Computed values

Within EAM (force field), Ni2FePt in P4/mmm is found to have an alloy formation enthalpy from the P4/mmm parent compounds NiFe and NiPt of -83.97 meV atom⁻¹.
Within LDA (VWN), MnCu5 in P2/m is found to have a density of states N(E) averaged over approximately E_F ± 0.2 eV of 0.482 states/eV per atom, a spin polarization around the Fermi energy of -33.57 % and a highest spin moment of any atom of 3.233 μB.
Within DFT (r2SCAN), BaTi2As2O in P4/mmm is found to have a density of states N(E) averaged over approximately E_F ± 0.4 eV of 0.535 states/eV per atom.
Experiment gives undoped HfO2 (monoclinic, P21/c) a band gap of 5.8 eV. A Si_Hf center in monoclinic hafnium(IV) oxide (substituted fraction x = 1/8) was studied in HSE06@PBE, where its calculated largest eigenvalue gap in the neighborhood of the Fermi level equals 6.087 eV and its calculated HOMO-LUMO gap equals 6.087 eV.
A two-dimensional structure of NbSSe in P63mc (2-layer) was studied in PBE+D3(BJ), where its density of states N(E) averaged over approximately E_F ± 0.2 eV equals 0.875 states/eV per atom.
Within vdW-DF, WC-type niobium(III) nitride(11-20) (film 8.9 angstroms in thickness) is found to have a density of states N(E) averaged over approximately E_F ± 0.2 eV of 0.572 states/eV per atom.
The (010) surface of cadmium monoantimonide (CdSb) in Pbca (film 12.2 angstroms in thickness) was studied in PBE+D3(BJ), where its E_vac − E_CBM equals 3.83 eV.
The (11-20) surface of GaAlNAs in P3m1 (7.2 Å film) was studied in DFT (r2SCAN), where its ionization energy equals 5.22 eV.
ω-zirconium in P6/mmm was studied in DFT (LDA), where its density of states N(E) averaged over approximately E_F ± 0.4 eV equals 1.065 states/eV per atom.
Within PBE+U, Cr substituting for Ge in ilmenite-type ZnGeO3 in R-3 (25% Cr) is found to have a calculated largest eigenvalue gap in the neighborhood of the Fermi level of 1.764 eV and a calculated HOMO-LUMO gap of 0.000 eV.
L10 NiCu(110) (film 10.6 angstroms in thickness) was studied in BLYP, where its specific surface energy equals 1.60 J m-2.
Within DFT-PBEsol, a V_As^{0} center in In2NAs in P-4m2 (relative to the pure elements, supercell of 32 atoms) is found to have a defect formation enthalpy ΔH_f of 0.00 eV.
Within DFT-PBEsol, Cu substituting for Ni (site 6 of 6) in PtNi3Ge2Si2 in Pm (8.33% Cu) is found to have a density of states N(E) averaged over approximately E_F ± 0.4 eV of 0.317 states/eV per atom.
In the lab, VTe2 (P-3m1) shows a work function of 4.7 eV (film, 1 layer, (001) face, 300 K, synchrotron photoemission). Within r2SCAN+rVV10, a sheet of 1T-VTe2 in P-3m1 (1 layer) is found to have an E_vac − E_F of 4.99 eV.
A Sb_Ge center (site 3 of 4) in Ge4Si3C3 in Cm (substituted fraction x = 1/12) was studied in r2SCAN+D3(BJ) (remark: doubtful: it includes the strain energy of another functional's geometry), where its energy of substitution equals 1.58 eV.
Hf2N2O(001) in C2/c (film 4.8 angstroms in thickness) was studied in DFT (r2SCAN), where its calculated band gap equals 0.75 eV.
Within DFT-PBEsol, Ta2W2Mo3(110) in C2/m (film 8.7 angstroms in thickness) is found to have a density of states N(E) averaged over approximately E_F ± 0.2 eV of 0.765 states/eV per atom.
Ti2GaAl in P4/mmm was studied in DFT-PBE, where its E_form equals -0.44 eV per atom.
Within DFT-PBEsol, WMo(100) in Cmmm (film 6.3 angstroms in thickness) is found to have an E_vac − E_F of 4.10 eV.
WMo3Te8 in Imm2 was studied in r2SCAN+rVV10, where its unit cell dimension a equals 3.547 angstrom, its b equals 28.41 angstrom and its unit cell dimension c equals 6.143 angstrom.
LuYO3(11-20) in P3m1 (film 7.2 angstroms in thickness) was studied in DFT-PBEsol, where its E_vac − E_CBM equals 1.68 eV.
Within DFT (LDA), WGeSi(110) in I4mm (film 9.2 angstroms in thickness) is found to have an E_vac − E_F of 4.66 eV.
The (0001) surface of trigonal Te in P3121 (10.0 Å film) was studied in BLYP (remark: doubtful: it includes the strain energy of another functional's geometry), where its specific surface energy equals 0.30 J m-2.
A two-dimensional structure of Ge6As5P was studied in DFT (r2SCAN) (remark: doubtful), where its E_vac − E_CBM equals 3.77 eV.